DFT results

When Sr₂LaTe₃ (11-20) [P-3m1] (d_slab = 9.2 Å) is calculated with PBEsol, the calculated band gap is 0.00 eV. When Ga substituting for Ti in alpha-Ti [P63/mmc] (2.08% Ga) is calculated with HSEsol, the density of states within about 0.4 eV of the Fermi level is 0.659 states/eV per atom. When Pb₃SnO₆ (11-20) [R-3] (d_slab = 11.9 Å) is calculated with r²SCAN, the surface energy is 0.82 J/m2. We ran PBEsol on a (110)-oriented slab of Ag₃CuAl₂ (approximately 9 Å thick, indexed in the ordered unit cell, with Pt on the outermost Ag sites) and found that its mean distance to the nearest neighbour is 2.532 Å, its height between the outermost atoms is 6.630 Å and its distance from a replaced site to the nearest atom of the rest of the film is 2.371 Å. We ran PET-OMat-S (machine-learned potential) on Ca₂CrNbO₆ [P2₁/c] (remark: not the ground state) and found that its lowest optical phonon at the zone centre (negative if imaginary) is 108.8 cm⁻¹. We ran r2SCAN+D4 on orthorhombic UB₂C and found that its density of states within about 0.2 eV of the Fermi level is 1.062 states/eV per atom. Experimentally, BP (F-43m) has a formation enthalpy of -115.5 kJ/mol (298 K, fluorine combustion calorimetry). When wurtzite BP is calculated with PET-MAD-S 1.6 (machine-learned potential), the energy of formation is -0.47 eV/atom. We ran HSE06 on Al₆Ge₅ [R-3c] and found that its calculated widest gap near the Fermi level is 0.835 eV and its calculated gap between filled and empty levels is 0.835 eV. We ran PBEsol on the (10-10) surface of Y6RuSb2 [P-62m] (14.1 Å film) and found that its surface energy is 0.96 J/m2. We ran PBEsol on substitutional P on the C site (PC) (next to 6 Zr) in YZr₃C₂S₂ [P3m1] (1 in every 8 substituted) and found that its density of states within about 0.4 eV of the Fermi level is 0.296 states/eV per atom. We ran LDA on neutral Rh on the Bi site (RhBi) in MgRh₂BiO₆ [R3] (40 atoms/cell) (remark: doubtful: the average over energy may be far from the value at the Fermi level itself, and can even change the other way) and found that its density of states within about 0.4 eV of the Fermi level is 0.351 states/eV per atom. We ran PBEsol on Bi substituting for Sn in Pd3Sn2S2 [I213] (1 in 8) and found that its density of states within about 0.4 eV of the Fermi level is 0.346 states/eV per atom.